Calculated properties

Mg2Cd3S5 in R-3m, -2% biaxial strain in the (10-10) plane | DFT (PBEsol) | calculated minimum direct band gap: 1.276 eV
SrGeTeO6 in P312 | evGW0@r2SCAN | calculated minimum direct band gap: 6.541 eV
LuFCl2 in C2/c, pressure: 4 GPa | SCAN | calculated minimum direct band gap: 5.449 eV
β′-MoO3 in P21/c, +2% isotropic strain within the (001) plane | DD-r2SCANH | calculated minimum direct band gap: 2.825 eV; vs experiment: MoO3 (orthorhombic alpha-MoO3, Pnma): smallest direct gap 3.2 eV (nanostructure, diffuse reflectance spectroscopy)
MgCd2WO6 in R3, +3% shear strain between [0001] and [11-20] | hybrid DFT (HSE06) | calculated minimum direct band gap: 4.064 eV
Cs2KIrO6 in Fm-3m | rSCAN | calculated minimum direct band gap: 0.744 eV
BeCd4Se5 in I-4, with the lattice vectors of BeHg4Se5 | HISS | calculated minimum direct band gap: 2.265 eV
HfMo2O8 in P-3m1, -3.6% isotropic strain within the (0001) plane | HSE06+D3 | calculated minimum direct band gap: 4.901 eV | strain energy: 18.15 meV atom⁻¹ | ⟨σ∥⟩ (tension positive): -4.831 GPa